PBE gives HfCrTiN3 in Imm2 a DOS near E_F (about ±0.2 eV) of 0.350 states/eV per atom, a spin polarization P close to the Fermi level of -21.95 % and a maximum spin magnetic moment on a single atom of 2.095 μB.
WC gives tetragonal Si5C3Ge2 in #119 (remark: doubtful: the k-mesh, or the interpolation on it, may be too coarse) a DOS near E_F (about ±0.2 eV) of 0.161 states/eV per atom.
r2SCAN predicts that L10 FePd in #123 has a DOS near E_F (about ±0.2 eV) of 0.615 states/eV per atom, a spin polarization P close to the Fermi level of -59.61 % and a maximum spin magnetic moment on a single atom of 3.225 μB. Experiment gives it an ordered moment of 3.01 μB (for Fe, extrapolated from room temperature to 0 K, by neutron diffraction).
LAK predicts that hexagonal hafnium titanium tungsten carbide HfTiWC in #187 has a DOS near E_F (about ±0.2 eV) of 0.758 states/eV per atom.
rSCAN predicts that TiMoCu2 in P4mm has a DOS near E_F (about ±0.2 eV) of 1.032 states/eV per atom and a mean carrier speed at the Fermi energy of 2.114 10⁵ m/s.
PBE gives a two-dimensional crystal of HfTiSe2Te2 (+2.4% uniaxial strain in its plane, at right angles to a shortest lattice vector, other dimensions held) a DOS near E_F (about ±0.2 eV) of 0.251 states/eV per atom, a total energy per atom referenced to zero strain of 4.060 meV atom⁻¹ and a uniaxial membrane stress (negative in compression) of 1.261 N/m.
LDA predicts that C40 VSi2 has a DOS near E_F (about ±0.2 eV) of 0.580 states/eV per atom.
LDA predicts that tetragonal intermetallic TiVAl2 in #123 has a DOS near E_F (about ±0.2 eV) of 0.781 states/eV per atom and a mean carrier speed at the Fermi energy of 3.650 10⁵ m/s.
MS2 predicts that a two-dimensional crystal of niobium oxide NbO2 (-0.5% biaxial strain in its plane) has a DOS near E_F (about ±0.2 eV) of 0.777 states/eV per atom, a total energy per atom referenced to zero strain of 1.361 meV atom⁻¹ and an avg. in-plane σ_2D (tension > 0) of -1.498 N/m.
LDA predicts that hexagonal Ni6BSi2 in #189 has a DOS near E_F (about ±0.2 eV) of 0.431 states/eV per atom.
WC predicts that monoclinic intermetallic NiCu4 in #12 (+1.5% biaxial strain in the (001) plane) has a DOS near E_F (about ±0.2 eV) of 0.454 states/eV per atom, a total energy per atom referenced to zero strain of 2.881 meV atom⁻¹ and a mean biaxial stress (tension positive) of 2.480 GPa.
PBEsol gives hexagonal intermetallic CuSn3 in #194 a DOS near E_F (about ±0.2 eV) of 0.575 states/eV per atom.
AM05 gives tetragonal tin cadmium selenide SnCdSe2 in #123 a DOS near E_F (about ±0.2 eV) of 0.199 states/eV per atom and a mean carrier speed at the Fermi energy of 7.338 10⁵ m/s.
PBE predicts that tetragonal intermetallic Ti3MoRuCo in #99 has a DOS near E_F (about ±0.2 eV) of 0.768 states/eV per atom, a spin polarization P close to the Fermi level of -7.03 % and a maximum spin magnetic moment on a single atom of 0.534 μB.
PBEsol predicts that tetragonal intermetallic Ca2HfMnBi4 in #115 (+1.5% biaxial strain in the (001) plane) has a DOS near E_F (about ±0.2 eV) of 0.518 states/eV per atom, a spin polarization P close to the Fermi level of -54.57 %, a maximum spin magnetic moment on a single atom of 3.442 μB, a total energy per atom referenced to zero strain of 3.198 meV atom⁻¹ and a mean biaxial stress (tension positive) of 1.224 GPa.
MS2 gives cubic iridium manganese nitride Ir3MnN in #221 (remark: not the ground state) a DOS near E_F (about ±0.2 eV) of 0.825 states/eV per atom, a spin polarization P close to the Fermi level of -5.42 % and a maximum spin magnetic moment on a single atom of 4.156 μB.
r2SCAN predicts that rhombohedral intermetallic AgCu2Al in #160 (at 4.5 GPa) has a DOS near E_F (about ±0.2 eV) of 0.255 states/eV per atom.
r2SCAN gives Li3Pb in Fm-3m (on the lattice of Li3Ga) a DOS near E_F (about ±0.2 eV) of 0.269 states/eV per atom and a mean carrier speed at the Fermi energy of 9.521 10⁵ m/s.
PBEsol predicts that α-Zr in P63/mmc (-3.6% biaxial strain in the (0001) plane) has a DOS near E_F (about ±0.2 eV) of 1.073 states/eV per atom, a mean carrier speed at the Fermi energy of 3.504 10⁵ m/s, a total energy per atom referenced to zero strain of 24.94 meV atom⁻¹ and a mean biaxial stress (tension positive) of -4.916 GPa.
PBEsol gives cubic Cr in #229 (remark: doubtful) a DOS near E_F (about ±0.2 eV) of 0.699 states/eV per atom and a mean carrier speed at the Fermi energy of 5.226 10⁵ m/s.
PBEsol gives MoSi2-type Zr2Pd in #139 a DOS near E_F (about ±0.2 eV) of 0.674 states/eV per atom, a mean carrier speed at the Fermi energy of 4.258 10⁵ m/s, a modulus of rigidity (Hill average) of 52.10 GPa, a Young's modulus (Voigt–Reuss–Hill average) of 138.5 GPa, an elastic stiffness constant C11 of 210.3 GPa and an elastic stiffness constant C12 of 98.78 GPa.
PBE gives trigonal cobalt iridium silicide CoIr2Si6 in #164 (on the lattice of CoNi2Si6) a DOS near E_F (about ±0.2 eV) of 0.295 states/eV per atom.
PBEsol predicts that hexagonal molybdenum rhenium sulfide MoReS4 in #187 has a DOS near E_F (about ±0.2 eV) of 0.609 states/eV per atom and a maximum spin magnetic moment on a single atom of 0.005 μB.
PBE gives β-Mo2N (+3% biaxial strain in the (001) plane) a DOS near E_F (about ±0.2 eV) of 0.682 states/eV per atom, a total energy per atom referenced to zero strain of 30.02 meV atom⁻¹ and a mean biaxial stress (tension positive) of 13.04 GPa.
PBEsol predicts that PtNiGeSi in P21/m has a DOS near E_F (about ±0.2 eV) of 0.365 states/eV per atom.
LDA predicts that hexagonal vanadium molybdenum selenide VMoSe4 in #187 (on the lattice of NbMoSe4) has a DOS near E_F (about ±0.2 eV) of 0.378 states/eV per atom, a spin polarization P close to the Fermi level of -29.27 % and a maximum spin magnetic moment on a single atom of 0.687 μB.
PBE gives monoclinic intermetallic Cu5NiSn2 in #6 (+1.6% uniaxial strain along [001], other dimensions held) a DOS near E_F (about ±0.2 eV) of 0.356 states/eV per atom.
LDA predicts that cubic intermetallic ZrGa3 in #221 (remark: doubtful) has a DOS near E_F (about ±0.2 eV) of 0.464 states/eV per atom and a mean carrier speed at the Fermi energy of 7.237 10⁵ m/s.
PBEsol gives RuFe6 in C2/m (+3% uniaxial strain along [010], other dimensions held) a DOS near E_F (about ±0.2 eV) of 0.965 states/eV per atom, a spin polarization P close to the Fermi level of 28.71 %, a maximum spin magnetic moment on a single atom of 2.373 μB, a total energy per atom referenced to zero strain of 10.09 meV atom⁻¹ and a uniaxial tensile stress (negative in compression) of 9.297 GPa.
WC predicts that tetragonal tin bismuth niobium oxide Sn2BiNbO6 in #123 has a DOS near E_F (about ±0.2 eV) of 0.253 states/eV per atom.
vdW-DF2 gives B2 NiGa (-1% biaxial strain in the (110) plane) a DOS near E_F (about ±0.2 eV) of 0.535 states/eV per atom, a mean carrier speed at the Fermi energy of 6.021 10⁵ m/s, a total energy per atom referenced to zero strain of 1.683 meV atom⁻¹ and a mean biaxial stress (tension positive) of -1.759 GPa.
PBE predicts that orthorhombic zirconium vanadium ruthenium silicide Zr2VRu3Si3 in #38 (+5.4% shear strain between [100] and [010]) has a DOS near E_F (about ±0.2 eV) of 0.622 states/eV per atom, a spin polarization P close to the Fermi level of 21.80 %, a total energy per atom referenced to zero strain of 16.89 meV atom⁻¹ and a shear component of the stress tensor of 6.545 GPa.